Simulation summary

Formula & Symmetry & Method & Result & lab value \\
\hline
ScOCl (scandium oxychloride) & R-3m & r2SCAN+rVV10 & mean atomic volume 16.2 Å^3/atom & - \\
Hf7O20Sn3 & Pc & r2SCANh & ΔE_f -3.21 eV per atom & - \\
Cr3O8Rb & C2/m & r2SCAN+rVV10 & volumetric mass density 3.42 g/cm³; formation energy with respect to competing phases -19 meV/atom; E_coh 4.99 eV per atom & - \\
InKTe2 & I4/mcm & r2SCANh & calculated bandgap 1.88 eV & - \\
CaCoH5 & Immm & PBE & ΔE_f -0.22 eV per atom & - \\
Pt2Ga3 & P-3m1 & r²SCAN & magnetization M 0.00 μ_B/atom & - \\
Be4MoTi & P-3m1 & r²SCAN & volumetric mass density 4.66 g/cm³; formation energy with respect to competing phases 5 meV/atom; N(E_F) 0.37 per eV per atom & - \\
AlFe8Mn3S16 & Pm & r²SCAN & site magnetic moment (max.) 3.96 Bohr magnetons; saturation magnetization 0.50 T; abs(P(E_F)) 10 %; energy change from FM to the most stable non-FM ordering -316 meV per magnetic atom & - \\
ZrMo2GaC2 & P63/mmc & r²SCAN & volumetric mass density 8.00 g/cm³; formation energy with respect to competing phases 11 meV/atom; E_coh 6.27 eV per atom; N(E_F) 0.46 per eV per atom & - \\
CoRh2Se4 & Fd-3m & r2SCAN+rVV10 & magnetization M 0.00 μ_B/atom & - \\
Rb2NaTaS4 & Fddd & r²SCAN & magnetization M 0.00 μ_B/atom & - \\
O6Pb2SbY & C2/c & r²SCAN & mean atomic volume 14.5 Å^3/atom & volume = 14.33 Å³/atom (300 K, diffraction) \\
CuI2N2 & C2/m & r²SCAN & ΔE_f -0.04 eV per atom & - \\
BrI4Nb & I4 & r2SCAN+rVV10 & mean atomic volume 39.5 Å^3/atom & - \\
Bi2O3 (bismuth oxide) & Pnma & r2SCAN+D4 & volumetric mass density 9.16 g/cm³; formation energy with respect to competing phases 45 meV/atom & Bi2O3 (α, P21/c): density = 9.2 g/cm³ (directly measured density) \\
CsCu4Sb2 & R-3m & r2SCAN+rVV10 & magnetization M 0.00 μ_B/atom & - \\